With r2SCAN, we obtain for MoO3 (space group Pm-3m) (on the lattice of ReO3) a lowest optical phonon at the zone centre (negative if imaginary) of -445.2 cm⁻¹.
Calculations on a free-standing 2D crystal of ReS4W (-1% uniaxial strain along a shortest lattice vector) with r2SCAN yield a lattice constant a of 3.204 Å, a lattice constant b of 5.533 Å, a mean distance to the nearest neighbour of 2.389 Å, a height between the outermost atoms of 3.173 Å, a shortest distance from Re to its first shell of neighbours of 2.372 Å and a longest distance from Re to its first shell of neighbours of 2.408 Å.
Calculations on γ-HTi (space group P4_2/mmc, no. 131) with LDA yield a lattice constant a of 2.879 Å, a lattice constant c of 4.545 Å, a density of 4.309 g/cm³, a mean distance to the nearest neighbour of 1.834 Å, a shortest distance from Ti to its first shell of neighbours of 1.834 Å and a longest distance from Ti to its first shell of neighbours of 1.834 Å.
With PW91, we obtain for orthorhombic Co2Ge (space group Pnma, no. 62) (+2% biaxial strain in the (010) plane) a density of states within about 0.4 eV of the Fermi level of 1.047 states/eV per atom, a spin polarisation near the Fermi level of -22.57 % and a largest spin moment on one atom of 0.631 μB.
Calculations on CoSe (space group P63/mmc) with r2SCAN (remark: doubtful) yield a mean Fermi velocity of 3.066 10⁵ m/s.
Calculations on orthorhombic InKOS (space group Pmm2, no. 25) with r2SCAN yield a theoretical smallest direct gap of 0.732 eV.
With HSE06@PBE, we obtain for MgZnW2O8 (space group P2) (+2.4% uniaxial strain along [001]) a theoretical band gap of 4.96 eV.
With PBEsol, we obtain for orthorhombic Li2Ta (space group Cmmm, no. 65) a density of 6.094 g/cm³, a mean distance to the nearest neighbour of 2.686 Å, a lattice constant a of 2.788 Å, a lattice constant b of 14.77 Å, a lattice constant c of 5.156 Å and a mean distance from the Li site to its 12 nearest neighbours of 2.982 Å.
In experiments on HgTe (F-43m), the Poisson's ratio is 0.344 (isotropic average of measured elastic constants) and the longitudinal speed of sound is 2.76 km/s (298 K). In experiments on HgTe (zinc blende, F-43m), the Debye temperature is 142 K (from elastic constants). With PBEsol, we obtain for B1 HgTe an elastic constant C44 of 15.97 GPa, a Poisson's ratio (Hill average) of 0.343, a longitudinal speed of sound in a polycrystal of 2.975 km/s, a transverse speed of sound in a polycrystal of 1.456 km/s and an elastic Debye temperature of 162.3 K.
With RPBE, we obtain for tetragonal AlBa2O6Ta (space group P4/mmm, no. 123) (+2% biaxial strain in the (001) plane, other dimensions held) a theoretical smallest direct gap of 1.361 eV.
Calculations on a free-standing 2D crystal of Ge2SSe with PBE (remark: doubtful) yield a lattice constant b of 4.327 Å.
With PBEsol, we obtain for cubic In4MgO8Zn (space group F-43m, no. 216) a volume of 12.8 Å³ per atom.
With PBEsol+D3, we obtain for trigonal CdTe2Zn (space group P3m1, no. 156) (+1.5% biaxial strain in the (0001) plane) a volume of 30.4 Å³ per atom.
With GLLB-SC, we obtain for In2GaAl3As6 (space group Cm) (+2% biaxial strain in the (010) plane) a theoretical band gap of 0.77 eV.
Calculations on a free-standing 2D crystal of CdF2 (+3% biaxial strain in its plane) with PBE yield a theoretical smallest direct gap of 3.820 eV.
With r2SCAN, we obtain for orthorhombic O9Pb3Ti2Zr (space group Cmmm, no. 65) (at 8 GPa) a theoretical smallest direct gap of 2.450 eV.